First-principles data

WRu [Pm-3m]; mBEEF; calculated band gap: 0.00 eV; vs measured: WRu (phase not stated): band gap = 0 eV (a metal, no gap)
C3H6N8 [P-1], at 1 GPa; HSEsol; calculated band gap: 5.20 eV
Ti₅Co₄Nb [P4/mmm], pressure: 9 GPa; HSE06; calculated band gap: 0.00 eV
CrMn₂GeS₆ [R3], [0001] axis strained uniaxially by +4.5%; SOGGA11; calculated band gap: 0.00 eV
Zr₃C₂ [P4/mbm]; HSE06; calculated band gap: 0.00 eV
PdNiPt₂Zr₄ [P1], P1-ordered, unlike-pair fraction 56%; HSE06; calculated band gap: 0.00 eV
β-GaS [P6₃/mmc], [112̄0] axis strained uniaxially by +1.5%; HSE06+D3; calculated band gap: 2.40 eV; vs measured: unstrained GaS (P63/mmc): band gap = 2.5 eV
ZnN₆ [C2], under biaxial strain of -2% in the (001) plane; HSE06; calculated band gap: 5.03 eV
Bi₂S₃ [P31c], under biaxial strain of -0.8% in the (0001) plane; MN12-SX; calculated band gap: 1.74 eV; vs measured: unstrained Bi2S3 (orthorhombic, Pnma): band gap = 1.3 eV
Zr₅Se₆Te₄ [P3̄m1], under biaxial strain of -0.5% in the (0001) plane; HSE06; calculated band gap: 0.00 eV
Mn₂Sr₂CP₂ [C2/m]; MS-B86bl; calculated band gap: 0.00 eV
Al₂Mn₃Ge [Cmmm]; HSE06; calculated band gap: 0.00 eV
Mg₈SSe₇ [P3m1]; PBE0; calculated band gap: 4.39 eV
Pb₉SnSi₂ [P4̄m2]; HSE12s; calculated band gap: 0.00 eV
ZrSeTe [P2₁/m], pressure: 2 GPa; HSE06+D3(BJ); calculated band gap: 0.00 eV
C₈H₈O₂Te₂ [P1̄], pressure: 1.5 GPa; HLE17; calculated band gap: 0.00 eV
C4H8N2O3 [P21], at 3 GPa; HSE06+D3; calculated band gap: 6.01 eV; vs measured: C4H8N2O3 (P21) at ambient pressure: optical gap = 4.95 eV (powder, 300 K, optical absorption onset)
Ga₄Al₃P₆As [R3m]; GW (G0W0@HSE06); calculated band gap: 1.98 eV
pyrite-type PbO₂, under biaxial strain of -0.5% in the (001) plane; mBJ; calculated band gap: 0.00 eV; vs measured: unstrained PbO2 (β, P42/mnm): optical gap = 1.7 eV
In3Al3As4P2 [Cm], at 0.5 GPa; mBEEF; calculated band gap: 1.46 eV
In₃GeN [Pm3̄m], pressure: 12 GPa; rev-vdW-DF2; calculated band gap: 0.00 eV
BiMnNO [P4/nmm], pressure: 12 GPa; HSE06; calculated band gap: 0.00 eV
BiSc₂SbS₆ [Cm]; HSE06+D3(BJ); calculated band gap: 1.78 eV
CdSr₃O₄ [Pm3̄m]; DD-r2SCANH+SOC; calculated band gap: 2.76 eV
ZnCdMg₂Te₄ [Cm], [001] axis strained uniaxially by -0.5%; HSE06; calculated band gap: 2.30 eV
Ni₂PtCoSi₄ [Amm2], Amm2-ordered, unlike-pair fraction 60%; LAK; calculated band gap: 0.00 eV
Ac2SiBr2 [P-3m1]; TASK; calculated band gap: 1.17 eV
Ca₂Si₃O₈ [C2/m]; B3PW91; calculated band gap: 6.62 eV
PbN₃Br [P2₁/m], at the lattice parameters of PbN₃Cl; MS1; calculated band gap: 3.10 eV
RuBaO₄ [I4₁/amd]; LDA; calculated band gap: 0.42 eV
SnCoSc₂Ge [C2/m]; SG4; calculated band gap: 0.00 eV
MoCo3 [P4/mmm]; LDA; calculated band gap: 0.00 eV